Calculated properties

Compound  Symmetry  System  Functional  Result  experiment
KHg2TlAs2  No. 11  -  r2SCAN+rVV10  magnetization M 0.00 μB per atom  -
AcThTaO6  Cmc21  -  r2SCAN meta-GGA  magnetization M 0.00 μB per atom  -
CeEu2AuO6  No. 2  -  r2SCAN meta-GGA  mean atomic volume 14.6 Å^3/atom  -
NaCuFe2O4  No. 4  -  r2SCAN meta-GGA  mean atomic volume 14.1 Å^3/atom  -
AcAsTe  No. 62  -  r2SCAN meta-GGA  mean atomic volume 31.6 Å^3/atom  -
AcHCl2  No. 194  -  rev-vdW-DF2  calculated monolayer Eg,dir − Eg 0.35 eV; monolayer ionization potential 7.49 eV; vacuum level difference across the freestanding monolayer 0.00 eV; calculated Eg(monolayer) − Eg(bulk) 0.15 eV; net sheet magnetisation of a free-standing layer 0 μB per nm²  -
CuO  P42/mmc  -  r2SCAN meta-GGA  current spin polarization along the optimal direction 0.0 %; largest altermagnetic band splitting 0.00 eV; average altermagnetic spin splitting 0.000 eV; E(lowest non-altermagnetic order) − E(lowest altermagnetic order) -16.8 meV per magnetic atom  -
Bi2MnFeO6  Pm  -  r2SCAN+U+rVV10  E_f -1.58 eV atom⁻¹  -
ScHf2V3Al3  No. 166  -  r2SCAN meta-GGA  maximum local moment m_max 1.42 μ_B; spontaneous magnetization 0.00 T; absolute DOS spin polarization at EF 0.0 %; energetic preference for ferromagnetism over the lowest-lying alternative ordering -20 meV per magnetic atom  -
BeSiO3  No. 148  -  HSE06 hybrid DFT  calculated electronic band gap 8.19 eV  -
Ca2MgP2  No. 36  -  HSE06 hybrid DFT  mean atomic volume 23.6 Å^3/atom  -
RbAg3Se2  C2/m  -  r2SCAN meta-GGA  mean atomic volume 25.1 Å^3/atom  volume 24.75 Å³/atom (diffraction)
LaAlCO  No. 129  -  r2SCAN meta-GGA  density 5.31 g/cm3; decomposition energy ΔEd (compound minus competing phases) 106 meV atom⁻¹; cohesive energy per atom 6.12 eV atom⁻¹  -
ZnGe5As2  I-42d  no spin  r2SCAN+rVV10  mean atomic volume 22.5 Å^3/atom  -
Gd2PtAs2  No. 194  -  r2SCAN meta-GGA  magnetization M 0.00 μB per atom  -
Mg2NiNF3  P4/mmm  -  r2SCAN+rVV10  density 4.07 g/cm3; decomposition energy ΔEd (compound minus competing phases) 288 meV atom⁻¹; cohesive energy per atom 4.61 eV atom⁻¹  -